{"compound": "HZO", "space_group": "#115", "system": "+1.5% (001) biaxial strain", "method": "PBEsol", "remark": "without LO-TO splitting", "ω_max(Γ) [cm-1]": 643}
{"compound": "Pb4SSe2Te", "space_group": "#47", "method": "PET-OMat-S (machine-learned potential)", "remark": "without LO-TO splitting", "ω_max(Γ) [cm-1]": 164}
{"compound": "Ga2NAs", "space_group": "#156", "method": "MACE-MPA-0 (machine-learned potential)", "remark": "without LO-TO splitting", "ω_max(Γ) [cm-1]": 391}
{"compound": "Sn2Ge3Si3", "space_group": "#156", "method": "MACE-MPA-0 (machine-learned potential)", "remark": "without LO-TO splitting", "ω_max(Γ) [cm-1]": 379}
{"compound": "alpha-cristobalite SiO2", "space_group": "P41212", "method": "Tersoff (force field)", "remark": "without LO-TO splitting", "ω_max(Γ) [cm-1]": 1232, "experimental value": "highest zone-centre phonon = 1196 cm⁻¹ (powder, infrared spectroscopy)"}
{"compound": "cubic perovskite strontium titanate", "system": "(110) plane strained biaxially by -3.6%, remaining dimensions unchanged", "method": "PBE", "remark": "without LO-TO splitting", "ω_max(Γ) [cm-1]": 616, "experimental value": "unstrained SrTiO3 (cubic perovskite, Pm-3m): highest zone-centre phonon = 546.1 cm⁻¹ (single crystal, 300 K, FTIR reflectivity)"}
{"compound": "CdCl2", "space_group": "Fm-3m", "method": "PBE+D3(BJ)", "remark": "without LO-TO splitting", "ω_max(Γ) [cm-1]": 200}
{"compound": "tin disulfide", "space_group": "#122", "system": "+2.4% (001) biaxial strain", "method": "r2SCAN", "remark": "without LO-TO splitting", "ω_max(Γ) [cm-1]": 359, "experimental value": "unstrained SnS2 (P-3m1): highest zone-centre phonon = 339 cm⁻¹ (single crystal, room-temperature far-infrared reflectivity)"}
{"compound": "Ge3Si", "space_group": "#156", "system": "+2.4% (0001) biaxial strain", "method": "AM05", "remark": "without LO-TO splitting", "ω_max(Γ) [cm-1]": 369}
{"compound": "Mg2SSe", "space_group": "P3m1", "method": "PBE", "remark": "without LO-TO splitting", "ω_max(Γ) [cm-1]": 323}
{"compound": "GaInSeTe", "space_group": "#187", "method": "SevenNet-0+D3(BJ) (machine-learned potential)", "remark": "without LO-TO splitting", "ω_max(Γ) [cm-1]": 245}
{"compound": "TaSbBr", "system": "sheet", "method": "PBE", "remark": "without LO-TO splitting", "ω_max(Γ) [cm-1]": 216}